anatase TiO<sub>2</sub> (space group I4<sub>1</sub>/amd) (+1% uniaxial strain along [110]) was studied in PBEsol, where its mean transverse strain equals -0.427 %.
ordered HfS<sub>0.5</sub>Se<sub>1.5</sub> (space group P3m1) was studied in r2SCAN+rVV10, where its volume equals 24.4 Å³/atom.
Y<sub>2</sub>GaAlAs<sub>4</sub> (space group Cm) was studied in HSE06@PBE, where its calculated smallest direct gap equals 1.277 eV.
Within MACE-MPA-0 (machine-learned potential), MgZnGe<sub>2</sub>O<sub>6</sub> (space group R3) is found to have a bulk modulus of 159 GPa.
Li<sub>2</sub>Nb<sub>4</sub>O<sub>11</sub> (space group C2/m) (at 6 GPa) was studied in rev-vdW-DF2 (remark: doubtful), where its hole mass (harmonic mean over directions) equals 1.896 m_e.
Within PBEsol, MoAg (space group Cmmm) (-1% biaxial strain in the (100) plane) is found to have a density of states within about 0.2 eV of the Fermi level of 0.720 states/eV per atom and a mean Fermi velocity of 5.469 10⁵ m/s.
ordered Sn<sub>0.25</sub>Ge<sub>0.125</sub>Si<sub>0.625</sub> (space group Pm) (+1.5% biaxial strain in the (100) plane) was studied in GFN1-xTB (tight binding), where its volume equals 24.7 Å³/atom.
Within PET-OMat-S (machine-learned potential), YVO3 (space group Pm-3m) is found to have a shear modulus (Hill average) of 58.52 GPa, a Young's modulus (Hill average) of 157.6 GPa, an elastic constant C11 of 270.0 GPa, an elastic constant C12 of 122.0 GPa and an elastic constant C44 of 49.97 GPa.
ordered Ge<sub>0.875</sub>Si<sub>0.125</sub> (space group P3m1) was studied in LDA, where its volume equals 21.5 Å³/atom.
Fe<sub>2</sub>TaNbO<sub>8</sub> (space group Imm2) was studied in SCAN (remark: not the ground state), where its largest spin moment on one atom equals 4.158 μB.
Within CHGNet 0.3.0 (machine-learned potential), BaPbLaPO6 (space group F-43m) (+1% biaxial strain in the (001) plane) is found to have an energy relative to the unstrained cell of 1.926 meV/atom and a mean in-plane stress, positive in tension of 2.185 GPa.
Within PBE, NaLaRu<sub>2</sub>O<sub>6</sub> (space group I-42m) (remark: doubtful) is found to have a largest spin moment on one atom of 0.978 μB.
Within PBE, C<sub>2</sub>Si (space group P3m1) is found to have an elastic constant C33 of 667.5 GPa, an elastic constant C44 of 188.7 GPa, a Poisson's ratio (Hill average) of 0.175, a Vickers hardness (empirical estimate) of 30.00 GPa, a longitudinal speed of sound in a polycrystal of 12.55 km/s and a transverse speed of sound in a polycrystal of 7.877 km/s.
LaGa2 (space group P6/mmm) (+1.5% biaxial strain in the (0001) plane, other dimensions held) was studied in r2SCAN, where its density of states within about 0.2 eV of the Fermi level equals 0.459 states/eV per atom, its mean Fermi velocity equals 5.198 10⁵ m/s, its energy relative to the unstrained cell equals 6.472 meV/atom and its mean in-plane stress, positive in tension equals 2.866 GPa.
Within MACE-MPA-0 (machine-learned potential), InAlO3 (space group P63/mmc) is found to have a volume of 11.2 Å³/atom.
Within PBE+D3(BJ), WMo<sub>3</sub>S<sub>4</sub>Se<sub>4</sub> (space group P3m1) (+1.5% uniaxial strain along [11-20]) is found to have an energy relative to the unstrained cell of 2.456 meV/atom and a uniaxial stress, positive in tension of 2.872 GPa.
HoCoCrSi2 (space group Ibam) was studied in PBE, where its formation energy equals -0.48 eV/atom.
Ga3Al2BN6 (space group P3m1) was studied in PBE, where its volume equals 10.5 Å³/atom.
FeSi-type PtAl was studied in LAK (remark: doubtful), where its density of states within about 0.2 eV of the Fermi level equals 0.158 states/eV per atom.
Within SevenNet-l3i5 (machine-learned potential), ordered Al<sub>0.25</sub>In<sub>0.75</sub>Bi (space group P-43m) is found to have a shear modulus (Hill average) of 8.78 GPa, a Young's modulus (Hill average) of 24.19 GPa, an elastic constant C11 of 41.12 GPa, an elastic constant C12 of 28.73 GPa, an elastic constant C44 of 11.10 GPa and a Poisson's ratio (Hill average) of 0.377.
Within SCAN, Li<sub>2</sub>CoGeO<sub>4</sub> (space group P2/m) is found to have a net magnetic moment of 0.38 μB/atom.
Measurements on unstrained Sb2SeTe2 (R-3m) find a volume of 30.32 Å³/atom (302 K, diffraction). Within PBE+D3(BJ), tetradymite-type Sb<sub>2</sub>SeTe<sub>2</sub> (+2.25% biaxial strain in the (0001) plane) is found to have a volume of 30.3 Å³/atom.
La1 O8 Sc1 Ta2 (space group Cm) (uniaxially strained by +1.5% along [001]) was studied in PBEsol, where its calculated smallest direct gap equals 3.688 eV.
Measurements on Si0.5Ge0.5 (alloy, amorphous) find an optical gap of 1.43 eV (film, hydrogenated a-Si,Ge:H, about 50 at.% Ge, magnetron sputtered, Tauc plot). Within r2SCAN+rVV10, ordered Si<sub>0.5</sub>Ge<sub>0.5</sub> (space group I-4m2) is found to have a calculated band gap of 0.57 eV.
Within HSE06@PBE, MgCdZn4O6 (space group R3) is found to have a calculated band gap of 2.69 eV.
Within PET-OMAD-S (machine-learned potential), ordered ZnSe<sub>0.75</sub>Te<sub>0.25</sub> (space group Cm) is found to have a bulk modulus of 58 GPa.
Within MS2, PdIn (space group Pm-3m) is found to have a density of states within about 0.2 eV of the Fermi level of 0.318 states/eV per atom and a mean Fermi velocity of 10.80 10⁵ m/s.
In2PF (space group P4/nmm) was studied in PBEsol, where its density of states within about 0.2 eV of the Fermi level equals 0.206 states/eV per atom.
Within PBE+D3, LiBiO<sub>3</sub> (space group R-3) is found to have a mean electron effective mass of 0.31 m_e.
Within LDA, an isolated sheet of ZrNBr (-2% biaxial strain in its plane) is found to have an ionization energy of 6.44 eV.
Ru2FeSi (space group Fm-3m) was studied in r2SCAN, where its formation energy equals -0.45 eV/atom.
Cu3Ni (space group Pm-3m) was studied in PW91, where its density of states within about 0.2 eV of the Fermi level equals 0.520 states/eV per atom and its mean Fermi velocity equals 4.923 10⁵ m/s.